Simulation summary

PBEsol-1/2 predicts that sillenite Bi12SiO20 (using the r²SCAN-relaxed structure) has a calculated least direct gap of 4.48 eV.
HSEsol predicts that B6P (No. 166) has a calculated band gap of 3.25 eV. When it is measured, the band gap is 3.3 eV (300 K, indirect).
RPBE predicts that Tl6SeI4 (No. 128) (remark: it relaxed far from the starting structure) has a volume of 50.5 Å³/atom. In experiments on Tl6SeI4 (P4/mnc), the volume is 37.04 Å³/atom (diffraction).
r²SCANh gives CoGa2O4 (No. 74) a lattice constant a of 5.765 Å, a lattice constant b of 5.909 Å and a lattice constant c of 8.334 Å.
optB88-vdW gives vacancy-ordered double perovskite Rb2TeBr6 (No. 225) a volume of 34.6 Å³/atom.
revPBE+D3 predicts that zincblende AgI (remark: of the electrons alone, at long wavelengths) has a refractive index of 2.27 and a birefringence of 0.000. When AgI (F-43m) is measured, the refractive index is 2.22 (sphalerite, at 589 nm). When AgI (iodyrite, P63mc) is measured, the size of the birefringence is 0.01 (single crystal, at 589 nm).
BEEF-vdW predicts that PrRu4P12 (Im-3) has an elastic constant C33 of 284 GPa, an elastic constant C44 of 102 GPa and an elastic constant C66 of 102 GPa.
G0W0@r²SCAN gives TlSe-type TlInSe2 (using the r2SCAN-rVV10 relaxed structure) a calculated least direct gap of 1.58 eV. Experimentally, TlInSe2 (I4/mcm) has a smallest direct gap of 1.36 eV (TlSe type, single crystal, forbidden direct transition, extrapolated to zero pressure, optical absorption).